First-principles data

Experiment gives PbZrO3 (Amm2) a volume of 14.36 Å³/atom (diffraction). At the r2SCAN level, PbZrO3 (Amm2) shows a mean atomic volume of 14.7 A^3/atom.
At the r²SCAN+rVV10 level, Cl1 O3 Sb1 Zn1 (#148) shows a mean atomic volume of 20.5 A^3/atom.
At the r2SCAN level, Cs1 O2 Sc1 (#129) shows a mean atomic volume of 19.4 A^3/atom.
At the r²SCAN+rVV10 level, Ba1 Cs2 (#194) shows a mean atomic volume of 88.0 A^3/atom.
According to r2SCAN, B2 Mn1 Th1 (#62) has a mean atomic volume of 13.4 A^3/atom.
At the r²SCAN+U level, Fe1 Mg5 O6 (#12) shows a mean atomic volume of 9.5 A^3/atom.
According to r2SCAN, B1 N1 Zr4 (#65) has a mean atomic volume of 17.4 A^3/atom.
At the r²SCAN+rVV10 level, BeTe (F-43m) shows a mean atomic volume of 22.6 A^3/atom.
According to r2SCAN, C2 Li1 Nb1 S2 Ta1 Zr1 (#186) has a mean atomic volume of 13.8 A^3/atom.
At the HSE06 level, F9 O6 Rb5 Ti4 (#12) shows a mean atomic volume of 14.8 A^3/atom.
At the r2SCAN level, Bi11 In1 Pd6 (#8) shows a mean atomic volume of 25.3 A^3/atom.
According to r2SCAN, Al1 H1 Li2 O2 (#164) has a mean atomic volume of 8.0 A^3/atom.
According to r2SCAN, Ni2FeGa (P4/mmm) has a mean atomic volume of 11.7 A^3/atom.
At the HSEsol level, Tl3InSn3O12 (P-1) shows a mean atomic volume of 12.4 A^3/atom.
As measured, Cu1 Ga1 O2 (Pna21) has a volume of 11.90 Å³/atom (293 K, diffraction). According to r2SCAN, Cu1 Ga1 O2 (#33) has a mean atomic volume of 11.9 A^3/atom.
At the r2SCAN level, Ca1 F2 K1 N1 Sr1 (#156) shows a mean atomic volume of 17.5 A^3/atom.
At the r²SCAN+rVV10 level, Mo1 S4 Te2 Ti2 (#166) shows a mean atomic volume of 21.4 A^3/atom.
According to r²SCAN+rVV10, As1 Cd1 La1 Se1 (#59) has a mean atomic volume of 26.9 A^3/atom.
According to r²SCAN+U, Ni1 O6 W1 Zn1 (#102) has a mean atomic volume of 10.1 A^3/atom.
According to r2SCAN, In1 Pd5 Y1 (#65) has a mean atomic volume of 16.9 A^3/atom.
According to r²SCAN+rVV10, Ag1 In1 S2 Se2 Sn1 (#74) has a mean atomic volume of 23.9 A^3/atom.
At the r²SCAN+rVV10 level, Bi8 Mo7 S12 Se14 (#146) shows a mean atomic volume of 24.8 A^3/atom.
According to HSE06, Cl1 P1 S1 Se1 Zn4 (#7) has a mean atomic volume of 22.1 A^3/atom.
At the r2SCAN level, Mn15RuN16 (Im-3m) shows a mean atomic volume of 9.2 A^3/atom.